When MgCdSeTe (space group R3m) (+2% biaxial strain parallel to (10-10), zero out-of-plane strain) is calculated with DD-RSH-CAM, the calculated smallest direct gap is 1.877 eV.

We ran DFT-HSE06 on ScIn2Al2N5 (space group R3m) and found that its calculated smallest direct gap is 1.882 eV.

When Be3CdHg3S7 (space group R3m) (uniaxial [0001] strain of +0.5%) is calculated with DFT-r2SCAN, the calculated smallest direct gap is 0.566 eV.

When BaAs (space group P-6m2) is calculated with DFT (LDA) (remark: doubtful: the gap is so narrow that the bands may be crossed or inverted), the calculated smallest direct gap is 0.570 eV.

We ran M11 on Ag2ZnSnS4 (space group I-42m) and found that its calculated smallest direct gap is 5.952 eV.

We ran CAM-B3LYP on CuAlTiSe4 (space group I-4) and found that its calculated smallest direct gap is 5.143 eV and its median energy of the optical transitions is 8.365 eV.

When Pb3SSe2 (space group P-3m1) (biaxially strained by -0.75% in the (0001) plane) is calculated with DFT-r2SCAN, the calculated smallest direct gap is 0.651 eV.

We ran B3PW91 on Ga3AlN3P (space group R3m) (biaxially strained by -0.5% in the (0001) plane) and found that its calculated smallest direct gap is 1.298 eV.

We ran DFT-HSE06 on HgZn4S2Se3 (space group R3m) (-2.4% biaxial strain parallel to (10-10), zero out-of-plane strain) and found that its calculated smallest direct gap is 1.969 eV, its energy relative to the unstrained cell is 13.67 meV/atom and its mean in-plane stress, positive in tension is -4.012 GPa.

We ran evGW@r2SCAN on Cs2PbF6 (space group Fm-3m) and found that its calculated smallest direct gap is 8.663 eV.

We ran r2SCAN+D3(BJ) on C3H3N3S3 (space group P-1) and found that its calculated smallest direct gap is 2.285 eV.

When YScTaNbO8 (space group P2) is calculated with DFT (LDA), the calculated smallest direct gap is 3.861 eV.

We ran DD-PBE0 on Sr3VN3 (space group Cmcm) and found that its calculated smallest direct gap is 2.058 eV.

We ran evGW0@r2SCAN on Hf2PtSe6 (space group R-3) and found that its calculated smallest direct gap is 2.026 eV.

We ran LDA (VWN) on Rb2CuRhF6 (space group Fm-3m) and found that its calculated smallest direct gap is 0.910 eV.

When KBiSn2O6 (space group R3) (constrained to the KBiTi2O6 lattice) is calculated with DFT-HSE06, the calculated smallest direct gap is 4.943 eV and the median energy of the optical transitions is 9.853 eV.

When Mg2PN3 (space group Cmc21) (+2.4% biaxial strain in the (100) plane, other dimensions held) is calculated with DFT-HSE06, the calculated smallest direct gap is 5.676 eV, the hole mass (harmonic mean over directions) is 1.131 m_e, the energy relative to the unstrained cell is 13.67 meV/atom and the mean in-plane stress, positive in tension is 8.388 GPa.

We ran GW (G0W0 from HSE06) on CsPbCO3F (space group P-6m2) and found that its calculated smallest direct gap is 5.862 eV.

When LuCuP2Se6 (space group P-31c) is calculated with DFT (LDA), the calculated smallest direct gap is 1.010 eV.

We ran AM05 on Sr2MnGe2OS6 (space group P-42_1m) ((100)-layered antiferromagnetic order) and found that its calculated smallest direct gap is 1.592 eV. Measurements on Sr2MnGe2OS6 (tetragonal, P-421m) find a band gap of 3.2 eV.

We ran DFT-PBEsol on InGa3Al4N8 (space group P3m1) (at 3 gigapascals) and found that its calculated smallest direct gap is 1.358 eV.

When Mg3Cd3Se5Te (space group P3m1) is calculated with PBEsol0, the calculated smallest direct gap is 1.918 eV.

When SrGe2I6 (space group C2/m) (+1% biaxial strain in the (001) plane) is calculated with B3LYP, the calculated smallest direct gap is 3.501 eV.

We ran HSE06@PBE on SnGeBi4Te8 (space group Cm) (uniaxial ε_[010] = +3%, ε⊥ = 0) (remark: doubtful: the k-points may have missed a band edge, or a crossing of bands) and found that its calculated smallest direct gap is 0.280 eV.

We ran N12 on C10H6Tl2F4N4 (space group C2/m) and found that its calculated smallest direct gap is 1.543 eV.

We ran DD-RSH-CAM on Hf3SiO8 (space group I-42m) and found that its calculated smallest direct gap is 7.977 eV.

We ran PBE0-1/3 on C8H6Te2 (space group P21/c) (at 1.5 GPa) and found that its calculated smallest direct gap is 3.624 eV.

When Sr2Ga2Se5 (space group Ima2) (constrained to the Sr2In2Se5 lattice) is calculated with DFT-r2SCAN, the calculated smallest direct gap is 0.264 eV.

When Li2AgTaSe2S2 (space group Fmm2) is calculated with DFT-PBEsol, the calculated smallest direct gap is 1.834 eV.

When Pb3SnSe4 (space group C2/m) (at 1 gigapascals) is calculated with LAK, the calculated smallest direct gap is 0.562 eV.

When tetragonal PbO is calculated with DFT-HSE06, the calculated smallest direct gap is 3.268 eV. Experimentally, it has a smallest direct gap of 2.84 eV (300 K, optical absorption).

When Na2CaBe2F8 (space group R-3m) is calculated with SG4, the calculated smallest direct gap is 7.219 eV.